Experiment gives unstrained Ga4Mn (Im-3m) a band gap of 0 eV (a metal, no gap). At the DFT (PBEsol) level, cubic Ga4Mn in Im-3m (under +4.5% shear between [110] and [001]) (remark: not the ground state) shows a computed band gap of 0.0 eV.
According to HSE06 hybrid DFT, trigonal GaIn3P3As in P3m1 has a computed band gap of 0.8 eV.
At the SCC-DFTB+LJ (tight binding) level, C26H16O2 in P21/c (at 1.5 GPa) shows a computed band gap of 2.4 eV.
According to DFT (PBEsol), monoclinic Sn2Ti3N5 in C2/m (-1% equibiaxial strain in (010)) has a computed band gap of 0.0 eV.
At the MS-PBEl level, monoclinic IrPd3Te6 in Cm shows a computed band gap of 0.0 eV.
At the r2SCAN+D3(BJ) level, trigonal Sn2NbS2Se4 in P3m1 (+2.4% equibiaxial strain in (0001)) shows a computed band gap of 0.0 eV.
According to DFT-LDA, MnRh2Al in P4/mmm has a computed band gap of 0.0 eV.
According to HSE06 hybrid DFT, monoclinic In3AlN3As in Pm has a computed band gap of 0.0 eV.
According to r2SCAN meta-GGA, tetragonal AuNi2Pd9 in P4/mmm (at 6 GPa) has a computed band gap of 0.0 eV.
According to TASK, VSeTe in P3m1 has a computed band gap of 0.0 eV.
According to HSEsol, TiSn2 in Fddd (on the lattice of MoSn2) has a computed band gap of 0.0 eV.
At the HSE06 hybrid DFT level, hexagonal SrSi4O9 in P-6c2 shows a computed band gap of 6.3 eV.
According to r2SCAN meta-GGA, a nanosheet of Na2BrI has a computed band gap of 4.8 eV.
At the HSE06 hybrid DFT level, Zn6Hg2S6TeSe in Imm2 (-1.6% biaxial strain in the (001) plane) shows a computed band gap of 1.6 eV.
At the TASK level, tetragonal AlYO2S in P4mm (-1.2% equibiaxial strain in (001)) shows a computed band gap of 5.2 eV.
At the r2SCAN meta-GGA level, tetragonal CuIrTi2Hf2 in P4/mmm (-1.2% equibiaxial strain in (001)) shows a computed band gap of 0.0 eV.
According to SOGGA11, monoclinic PdTcO4 in P21/c (remark: doubtful: a missing or small moment may come from starting with too little spin, or none) has a computed band gap of 0.0 eV.
According to HISS, Na2IrF6 in P-31m has a computed band gap of 3.3 eV.
According to HSE06 hybrid DFT, rhombohedral CdPb4S2Se3 in R3m (at 8 GPa) (remark: doubtful) has a computed band gap of 0.5 eV.
According to GW (G0W0@r2SCAN), monoclinic Nb2GaAlO8 in Cm (uniaxially strained by +1% along [001]) has a computed band gap of 5.5 eV.
According to HSE06 hybrid DFT, monoclinic WNbV10 in P2/m has a computed band gap of 0.0 eV.
At the HSE06+D3 level, monoclinic O2BrF in Cc (at 2 GPa) shows a computed band gap of 4.3 eV.
At the WC level, trigonal Ce2S2Te in P-3m1 (in the unit cell of Lu2S2Te) shows a computed band gap of 0.0 eV.
Experiment gives CuNb2O6 (phase not stated) a band gap of 1.9 eV. At the HSE06 hybrid DFT level, CuNb2O6 in P42/mnm shows a computed band gap of 2.7 eV.